DFT results

Formula	Symmetry	System	experiment	Theory	Remark	Result
Zn2STe	R3m	-	-	PBEsol	-	lattice constant a 4.040 Å; lattice constant c 19.82 Å; density 5.164 g/cm³; mean distance to the nearest neighbour 2.397 Å; shortest distance between two atoms 2.308 Å
Mo3SeS5	-	two-dimensional crystal	-	HSE06	-	calculated band gap 2.28 eV
(010)-oriented Sb4S3Te3 surface	C2/m	6.1-Å-thick slab	-	PW91	-	electron affinity 4.39 eV
IrCo2Ga3	P4/mmm	-	-	PET-OMat-S (machine-learned potential)	-	shear modulus (Hill average) 69.36 GPa; Young's modulus (Hill average) 184.6 GPa; elastic constant C11 248.4 GPa; elastic constant C12 156.2 GPa; elastic constant C13 140.8 GPa; elastic constant C33 264.2 GPa
Hf2TaC3	Immm	neutral carbon-site vacancy (V_C) (site 1 of 2), 30-atom supercell, elemental reference states	-	r2SCAN	-	formation energy 1.46 eV
Si3P4	I-43d	neutral phosphorus-site vacancy (V_P), cell size N_atoms = 28	-	revTPSS	doubtful: the average over energy may be far from the value at the Fermi level itself, and can even change the other way	density of states within about 0.4 eV of the Fermi level 0.291 states/eV per atom
ferroelectric LiTaO3	R3c	(11-20) surface, 5.1 Å film	-	PBE0@PBE	-	electron affinity 1.51 eV
ScAlN2	P4/mmm	(110) surface, 8.7 Å film	-	PBE	-	surface energy 0.97 J/m²
ZnSiN2	R-3m	-	-	MACE-MPA-0 (machine-learned potential)	-	volume 8.9 Å³ per atom
3R-MoS2	R3m	sheet, 1 layer	-	PBE+D3(BJ)	-	formation energy -0.91 eV per atom
(010)-oriented Mg4SeTe3 surface	Cm	4.5-Å-thick slab	-	PET-OMat-S (machine-learned potential)	-	surface energy 0.26 J/m²
Zr2N	P42/mnm	hafnium substituting for zirconium (Hf_Zr), 1 out of 16	-	PBEsol	-	density of states within about 0.4 eV of the Fermi level 0.505 states/eV per atom
Al3P2As	Imm2	-	-	LDA	without LO-TO splitting	highest zone-center phonon frequency 437 cm⁻¹
(001)-oriented rock salt ScN surface	Fm-3m	6.8-Å-thick slab	-	PBE	-	electron affinity 3.33 eV
antiferrodistortive SrTiO3	-	-	volume 11.84 Å³/atom (diffraction)	LDA	-	volume 11.4 Å³ per atom
Lu2TaNbO8	I-4m2	-	-	PBE	-	volume 14.4 Å³ per atom